Task: estimate the AM05 result for PdPt3Y2Zn2 (P3m1).
Answer: volume 18.1 Å³/atom

Q: What does PBEsol give for BeHgS2 (P-4m2)?
A: The mean lattice thermal conductivity at 300 K is 5.153 W/(m K), the lattice thermal conductivity across the c axis at 300 K is 6.498 W/(m K) and the mean lattice thermal conductivity at 300 K with a single isotope of each element is 5.192 W/(m K).

Task: estimate the LAK result for Al2PtRu (P4/mmm).
Answer: density of states within about 0.2 eV of the Fermi level 0.147 states/eV per atom

Q: What does PBEsol give for AlBe4Ir (F-43m)?
A: The volume is 9.4 Å³/atom.

Task: estimate the r²SCAN result for ordered Hf1.75Ti0.25N (Imm2).
Answer: density of states within about 0.4 eV of the Fermi level 0.394 states/eV per atom and highest zone-centre vibration of the computed cell 570.7 cm⁻¹

Task: estimate the HSE06 result for Ba2HfSe4 (I4/mmm).
Answer: volume 31.0 Å³/atom

Task: estimate the r2SCAN+rVV10 result for F4La2S2Sr (I4/mmm).
Answer: hole mass (harmonic mean over directions) 0.655 m_e

Q: What does HSE06+D3(BJ) give for HfSe4V (P2/m)?
A: The energy of formation is -1.15 eV/atom.

Q: What does PBEsol give for BaN2Se2Sr4 (C2/m) (on the lattice of BaSr4N2S2) (remark: without LO-TO splitting)?
A: The top optical phonon is 384 cm-1.

Q: What does DSH give for anti-K2NiF4-type Bi2Ca4O?
A: The calculated band gap is 1.70 eV.

Experimentally, LuAsO4 (I41/amd) has a volume of 12.53 Å³/atom (diffraction).
Task: estimate the AM05 result for lutetium orthoarsenate (P4/nbm).
Answer: volume 11.2 Å³/atom

Task: estimate the OFR2 result for CSi7Sn2 (R3m) (remark: doubtful: it includes the strain energy of another functional's geometry).
Answer: energy of formation 0.22 eV/atom

Q: What does HSE06 give for CdSnSe2 (P4/mmm)?
A: The lowest optical phonon at the zone centre (negative if imaginary) is 25.79 cm⁻¹.

Task: estimate the rVV10 result for Hg2SbI2 (P-1).
Answer: calculated band gap 1.01 eV

Task: estimate the r2SCAN+SOC result for WMoIrPt (Pmmm).
Answer: density of states within about 0.2 eV of the Fermi level 0.544 states/eV per atom and mean Fermi velocity 5.013 10⁵ m/s

Task: estimate the r²SCAN result for B6TaW2 (R-3m) (-1.5% uniaxial strain along [11-20]).
Answer: volume 8.8 Å³/atom

Task: estimate the r²SCAN result for Al2B2AsBi3 (C2).
Answer: calculated smallest direct gap 0.208 eV

In experiments on unstrained GeO2 (rutile, P42/mnm), the band gap is 4.68 eV (10 K, optical absorption).
Task: estimate the PBE0 result for rutile germanium oxide (P4_2/mnm) (+2% biaxial strain in the (110) plane, other dimensions held).
Answer: calculated smallest direct gap 3.785 eV

Q: What does r2SCAN+rVV10 give for Se8Sn3Zr (P2/m)?
A: The energy of formation is -0.67 eV/atom.

Task: estimate the r2SCAN+SOC result for HfS2Sn (R-3m).
Answer: density of states within about 0.2 eV of the Fermi level 0.450 states/eV per atom and mean Fermi velocity 6.791 10⁵ m/s

Task: estimate the MN15-L result for O3V (P6_322).
Answer: net moment 0.25 μB/atom

Q: What does MACE-MPA-0+D3(BJ) (machine-learned potential) give for S2Se4Sn2Zr (P3m1)?
A: The lowest optical phonon at the zone centre (negative if imaginary) is 18.00 cm⁻¹.

Q: What does LDA give for NTi6 (P-31m)?
A: The lowest optical phonon at the zone centre (negative if imaginary) is 147.5 cm⁻¹.

Task: estimate the PBEsol result for CSi7 (I-42m) (at 10 GPa).
Answer: volume 15.8 Å³/atom